DFT results

Q: What does DFT (PBEsol) give for Hf₅C₂Ge₂Sn in R3m, rhombohedral?
A: The density of states within about 0.2 eV of the Fermi energy is 0.508 states/eV per atom.

Q: What does DFT (PBE) give for SiGeC₄N₈ in P4̄3m, cubic?
A: The mean atomic volume is 22.4 Å³ per atom.

Q: What does DFT (PBE) give for a sheet of Sb2Se3?
A: The computed bandgap energy is 0.55 eV.

Q: What does rVV10 give for VPtTe₄ in P2/m, monoclinic?
A: The ΔEf is -0.25 eV per atom.

Q: What does mBJ give for wurtzite AlSb in P6₃mc, hexagonal?
A: The computed bandgap energy is 1.56 eV.
In the lab, AlSb (F-43m) shows a band gap of 1.62 eV (300 K).

Task: estimate the optB86b-vdW result for YRe2SiC in Cmcm (at 8 GPa).
Answer: density of states within about 0.2 eV of the Fermi energy 0.425 states/eV per atom

Q: What does DFT (PBE) give for K₂OsCl₅Br in I4mm, tetragonal (ε_biax = -1.5% in the (001) plane)?
A: The net spin moment is 0.22 μB/atom.

Task: estimate the DFT (PBEsol) result for K₂TiF₆ in P3̄m1, trigonal.
Answer: mean atomic volume 14.6 Å³ per atom
As measured, K2TiF6 (P-3m1) has a volume of 14.63 Å³/atom (diffraction).

Task: estimate the PBEsol+D3(BJ) result for InGa₃P₃Sb in Pmm2, orthorhombic.
Answer: density of states within about 0.2 eV of the Fermi energy 0.021 states/eV per atom

Task: estimate the PBE+D3(BJ) result for SbGaSe2Te in Cm (+1.2% uniaxial strain along [001]).
Answer: computed bandgap energy 0.00 eV

Task: estimate the LAK result for TaW in P4/nmm, tetragonal.
Answer: ΔEf -0.06 eV per atom

Task: estimate the DFT (r2SCAN) result for CrMoN₂ in P3̄m1, trigonal.
Answer: density of states within about 0.2 eV of the Fermi energy 0.647 states/eV per atom and average Fermi velocity 4.470 10⁵ m/s